DFT results

Q: What does r²SCAN+rVV10 give for a surface Cl atom (bonded to Al of the adsorbate; 3.0 Å above the adsorbate-free surface's top heavy atom) beside reacted AlMe3 (split into C2H6AlCl (with Cl from the slab, with no bond to the surface) and CH3 (on Si)) on (111) face of silicon whose topmost atoms each carry a single chlorine atom (surface concentration Γ = 0.87 nm⁻²) (remark: other products may be lower)?
A: The bond length Cl-Al (to the adsorbate) is 2.12 Å.

Task: estimate the rev-vdW-DF2 result for the MoO(CH$_{3}$)Cl/Mo(110) adsorption system (remark: this method missed its lab check; some starts fell apart, so it may be short-lived).
Answer: formation energy (against Mo(s), CH4(g), HCl(g), H2O(g) and H2(g)) -2.09 eV

Q: What does transition-state theory on ωB97M-V//r²SCAN+rVV10 give for the etch step *Hf + *OH + HF(g) → *Hf-F + H2O(g) (HF turning OH into H2O; once the site has reacted with 1 HF) on bare monoclinic HfO2(001) (1.06 nm² cell) (remark: not checked against measurements; a lower path may exist; the products lie above the transition state; the surface is metastable, as it has a lower form)?
A: The log10 of the rate of crossing the barrier in s⁻¹ (from the gas at 1 Torr, per free site, 250 °C) is 3.1, the log10 of the rate of crossing the barrier in s⁻¹ (from the gas at 1 Torr, per free site, 600 °C) is 2.9, the log10 of the rate constant of crossing the barrier in s⁻¹ (from the adsorbed state, 25 °C) is 1.3, the log10 of the rate constant of crossing the barrier in s⁻¹ (from the adsorbed state, 250 °C) is 6.3 and the log10 of the rate constant of crossing the barrier in s⁻¹ (from the adsorbed state, 600 °C) is 8.9.

Q: What does r2SCAN give for an O vacancy in amorphous InGaZnO4 (cooled at 270 K/ps) (remark: a learned potential made the glass; not checked against measurements; the RPA puts such levels lower in energy; some of its traps are shallow in r2SCAN, and may ionise in a larger cell)?
A: The standard deviation over sites of the transition level (+2/0) is 0.35 eV, the standard deviation over sites of the transition level (+2/0, after any downhill hop at each charge) is 0.35 eV and the standard deviation over sites of the transition level (+2/0, with both charges kept at one site) is 0.30 eV.

Q: What does transition-state theory on HSE06-D3(BJ)//r²SCAN+rVV10 give for the etch step (*O)3SiCl + H2O(g) → (*O)3Si(OH) + HCl(g) (H2O replacing Cl) on α-cristobalite SiO$_{2}$(101) surface with 4.9 single silanols/nm² (cell area 1.63 nm²) (remark: r2SCAN+rVV10 missed its lab check on barriers; a higher saddle may lie on the way)?
A: The log10 of the rate of crossing the barrier in s⁻¹ (from the gas at 1 Torr, per free site, 250 °C) is -2.7, the log10 of the rate of crossing the barrier in s⁻¹ (from the gas at 1 Torr, per free site, 600 °C) is -0.9, the log10 of the rate constant of crossing the barrier in s⁻¹ (from the adsorbed state, 25 °C) is -6.4, the log10 of the rate constant of crossing the barrier in s⁻¹ (from the adsorbed state, 250 °C) is 1.5 and the log10 of the rate constant of crossing the barrier in s⁻¹ (from the adsorbed state, 600 °C) is 5.7.

Q: What does harmonic transition-state theory on optB88-vdW//rev-vdW-DF2 give for the reaction RuF5* + BH2* → RuF4* + BH2F* on Ru(0001) (remark: the same calculation in rev-vdW-DF2 missed its lab check on barriers; further bonds break past the saddle)?
A: The log10 of the forward rate constant in s⁻¹ (200 °C, per site at unit coverages) is 8.3, the log10 of the forward rate constant in s⁻¹ (300 °C, per site at unit coverages) is 9.0 and the log10 of the forward rate constant in s⁻¹ (400 °C, per site at unit coverages) is 9.6.

Q: What does ωB97M-V/SMD//B3LYP-D4 with 12 explicit outer waters give for [VCl(OH)(H$_{2}$O)$_{4}$]⁺ in aqueous solution (octahedral, S = 1)?
A: The total intrinsic atomic orbital charge on the outer waters is 0.43 e.

Task: estimate the r2SCAN result for LiRuIn$_{2}$ in Fm$\bar{3}$m, cubic.
Answer: lattice constant a 6.466 Å
Experiment gives LiRuIn2 (Fm-3m) a = 6.439 Å (diffraction).

Task: estimate the HSE06 on r²SCAN geometries result for an O atom (bonded to 3 In and 1 Ga; 3.33 Å from the defect) at interstitial H (charge +1; as a hydroxyl; nearest metals Ga at 2.4 Å, Ga at 2.7 Å, In at 2.7 Å, Zn at 2.8 Å and Ga at 2.9 Å) in a-In–Ga–Zn–O with cation ratio In:Ga:Zn = 2:3:1 (remark: such values missed their lab check; a learned potential made the glass).
Answer: quadrupole coupling C_Q of ¹⁷O -2.15 MHz

Task: estimate the ωB97M-V/SMD//B3LYP-D4 result for the aqueous cleavage of the Si-N bond of SiF-NH at a corner of the cage Si4(NH)6, whose other corners bear H (a cluster model of silicon nitride) by HF with H3O⁺ (3 further explicit waters, etchant at 1 mol/L, its parts already together, associative path) (remark: this method missed its lab check; in ωB97M-V/SMD it lies below a neighboring minimum, so is no barrier from that side).
Answer: Gibbs energy of the second transition state relative to the separated reactants (Si-N breaks, 25 °C) -89.2 kJ/mol

Q: What does r²SCAN+rVV10//rev-vdW-DF2 give for the decomposition of adsorbed SiBrI$_{3}$ to adsorbed SiBrI$_{2}$ and adsorbed I on silicon-terminated TiSi(210) (indexed with b < c < a) (remark: the same calculation in rev-vdW-DF2 missed its lab check; an adsorbate has partly split; it probably has a faster way to split; further bonds break past the saddle)?
A: The activation barrier from the adsorbed reactant is 0.15 eV.

Q: What does DD-RSH-CAM give for a B$_{\mathrm{N}}$ center in beta-Si$_{3}$N$_{4}$ (2c site, 3-fold coordinated by silicon, average site–Si distance 1.73 Å)?
A: The highest stable charge is 2 e and the lowest stable charge is -2 e.

Q: What does LAK on r²SCAN geometries give for an O atom (bonded to 3 In and 1 Ga; 3.34 Å from the defect) at an O vacancy holding one H (charge +1; as H on metal; the missing O was bonded to 3 In and 1 Zn; nearest metals In at 2.1 Å, In at 2.3 Å, Zn at 2.4 Å, In at 2.7 Å and Zn at 3.1 Å) in a-In–Ga–Zn–O with cation ratio In:Ga:Zn = 4:2:3 (remark: such values missed their lab check; a learned potential made the glass)?
A: The quadrupole coupling C_Q of ¹⁷O is 3.07 MHz.

Task: estimate the r²SCAN-D4//ωB97X-D3(BJ) result for the gas-phase dissociative electron attachment e⁻ + InHMe2 → InMe2 + H⁻ (remark: not checked against measurements).
Answer: thermochemical threshold energy at 0 K 2.21 eV

Task: estimate the rev-vdW-DF2 result for an ordered monolayer of the carboxylic acid C12H24O2 (R-COOH → RCOO* + H*, R = undecyl, H* on a surface anion) on Al$_{2}$O$_{3}$(0001) (α phase, clean surface) (1-molecule cell, 5.11 molecules/nm²) (remark: this kind of calculation missed its lab check).
Answer: monolayer thickness (from the uncoated surface's top atom to the molecules', not counting H) 15.1 Å

Task: estimate the HSE06 on r²SCAN geometries result for an O atom (bonded to 3 In and 1 Zn; 3.13 Å from the defect) at an O vacancy holding two H (charge 0; as two H on metals; the missing O was bonded to 2 In and 2 Zn; nearest metals Zn at 1.9 Å, In at 2.1 Å, In at 2.2 Å, Zn at 3.0 Å and Zn at 3.3 Å) in amorphous indium zinc oxide with an atomic In:Zn ratio of 1:2 (remark: such values missed their lab check; a learned potential made the glass).
Answer: quadrupole coupling C_Q of ¹⁷O 2.41 MHz